DFT results

r2SCAN+U gives tetragonal BaFe₂CmO₅ (P4/mmm) a largest atomic moment of 6.51 μB, a magnetisation of 0.00 T and a lead of parallel spins over the best other order of -95 meV per magnetic atom.

PBEsol+DMFT at 600 K with a fixed double counting predicts that Fe7Rh2Ga (P4/mmm) (double counting: fixed, kelvin: 600) has a magnetic ions' share of the states at the poorer edge of the gap by DMFT, taken as 0 if there is no gap or a wide band sets it of 0.0 % and a mean lasting moment of the Fe atoms by DMFT of 2.1 μB.

DFT (r2SCAN) predicts that cubic Ti₃Fe₅Co₄Al₄ (P-43m) has a net magnetic moment of 0.25 μB/atom.

r2SCAN+rVV10 predicts that orthorhombic Li₂NiO₂ has a volume of 9.1 Å³/atom. When Li2NiO2 (Immm) is measured, the volume is 9.39 Å³/atom (diffraction).

r2SCAN+U gives monoclinic NiFe₂TcO₆ (Pc) a volume of 10.4 Å³/atom.

r2SCAN+rVV10 predicts that triclinic CaFeSbBr₇ (P-1) (remark: the magnetic order is undecided) has a largest atomic moment of 3.58 μB, a magnetisation of 0.15 T and a lead of parallel spins over the best other order of 0.0 meV per magnetic atom.

DFT (r2SCAN) gives cubic LiAlO₂ (Fd-3m) a bulk modulus of 170 GPa.

DFT (r2SCAN) gives monoclinic NaVO(PO₄) (Cc) a largest atomic moment of 0.72 μB, a magnetisation of 0.00 T and a lead of parallel spins over the best other order of -2 meV per magnetic atom.